First-principles data

- TaPt2Ni (space group I4/mmm): GGA-PBEsol electronic density of states near the Fermi level (within about 0.2 eV) 0.415 states/eV per atom, avg. Fermi velocity vF 4.902 10⁵ m/s, Voigt–Reuss–Hill shear modulus 125.8 GPa, VRH Young's modulus 328.4 GPa, total energy with respect to the Pmmn structure 12.38 meV atom⁻¹, polycrystalline Poisson's ratio ν (Hill average) 0.306
- Ta₄IrRhCo₂ (space group Amm2): BEEF-vdW computed Eg 0.0 eV
- CdAlBr5 (space group Immm): HSE computed Eg 1.3 eV
- Sr₃LiPd₃ (space group Cmcm), +3.6% shear strain between [010] and [100]: LDA computed Eg 0.0 eV
- Ta₃CoNi₂Si₃ (space group P3m1): GGA-PBEsol formation energy from the elements -0.2 eV per atom
- Ti₃Te₂Se (space group R32): optPBE-vdW formation energy from the elements -0.7 eV per atom
- Ge2TiSe2Te2 (space group C2/m), on the lattice of Ge2SnSe2Te2: rev-vdW-DF2 (remark: doubtful: the gap is so narrow that the bands may be crossed or inverted) computed Eg 0.1 eV
- TiPt₂Al (space group P4/mmm): r²SCAN electronic density of states near the Fermi level (within about 0.2 eV) 0.673 states/eV per atom, avg. Fermi velocity vF 3.710 10⁵ m/s
- MgS₂ (space group Pa-3): GGA-PBEsol (remark: doubtful) directionally averaged hole effective mass (harmonic mean) 0.946 mₑ
- MgZnV₂O₆ (space group Amm2), spins 120° spiral: GGA-PBEsol avg. NN distance rNN 1.819 Å
- SbAl₂NAs₂ (space group Imm2): GAM electronic density of states near the Fermi level (within about 0.2 eV) 0.314 states/eV per atom
- W2Zr2Se3Te5 (space group P3m1): rev-vdW-DF2 average volume per atom 26 Å3/atom
- Co₅Pd₄ (space group I4/mmm): GGA-PBEsol reflectance R at λ = 589 nm 72.53 %, refractive index at 589 nm 2.171, refractive index at 193 nm 1.038, 193 nm extinction coefficient 1.864
- HfZrSn₂S₄Se₄ (space group C2/m): rev-vdW-DF2 formation energy from the elements -0.9 eV per atom
- Sn₂Hg₂S₃Te (space group R3m), on the lattice of Pb2Hg2S3Te: r²SCAN avg. NN distance rNN 2.689 Å, average distance from the Sn site to its first coordination shell 2.924 Å
- C₁₃H₁₀N₄O₅ (space group C2), at 0.5 GPa: rVV10 average volume per atom 9 Å3/atom; vs experiment: C13H10N4O5 (C2) at ambient pressure: volume 9.89 Å³/atom (120 K, diffraction)